Task: estimate the BEEF-vdW result for In2LaPt (Cmcm).
Answer: volume 25 Å³/atom

Task: estimate the r2SCAN meta-GGA result for GaInAs2 (Pmc21).
Answer: energy of formation -0.4 eV/atom

As measured, FeMoO4 (C2/m) has a highest zone-centre phonon of 926 cm⁻¹ (nanostructure, Raman).
Task: estimate the PET-OMat-S (machine-learned potential) result for orthorhombic iron(II) molybdate (Cmcm, orthorhombic) (remark: without LO-TO splitting).
Answer: top optical phonon 860 cm-1

Q: What does DFT-LDA give for monoclinic C₁₀H₆O₆ (C2/c, monoclinic) (at 3 GPa)?
A: The hole mass (harmonic mean over directions) is 2.025 m_e.

Task: estimate the r2SCAN meta-GGA result for hexagonal Cr₂TiW₂N₅ (P6̄m2, hexagonal) (P6̄m2 ordering, 10% unlike pairs).
Answer: density of states within about 0.4 eV of the Fermi level 0.483 states/eV per atom, spin polarisation near the Fermi level 63.81 % and largest spin moment on one atom 1.835 μB

Q: What does HSE06 hybrid DFT give for monoclinic Sr₂RuFeO₆ (C2/m, monoclinic)?
A: The longest distance from O to its first shell of neighbours is 2.000 Å.

Task: estimate the r2SCAN+D3(BJ) result for phenanthrene (C₁₄H₁₀) (at 3 GPa).
Answer: lowest optical phonon at the zone centre (negative if imaginary) 39.91 cm⁻¹

Task: estimate the AM05 result for monoclinic K₄InBrCl₄ (Cm, monoclinic) (+1.2% equibiaxial strain in (001)).
Answer: hole mass (harmonic mean over directions) 1.025 m_e

Q: What does MACE-MPA-0 (machine-learned potential) give for tetragonal Nb₂Co₂GaBi (I4̄2d, tetragonal)?
A: The volume is 17 Å³/atom.

Q: What does DFT (PBEsol) give for orthorhombic HfPtO₄ (Cmmm, orthorhombic)?
A: The elastic Debye temperature is 425.1 K.

Task: estimate the r2SCAN meta-GGA result for tetragonal CrAu₃ (I4/mmm, tetragonal).
Answer: density of states within about 0.2 eV of the Fermi level 0.351 states/eV per atom, spin polarisation near the Fermi level 13.42 % and largest spin moment on one atom 3.935 μB

Task: estimate the DFT (PBEsol) result for tetragonal Ba₂PH (P4/nmm, tetragonal).
Answer: theoretical band gap 0.6 eV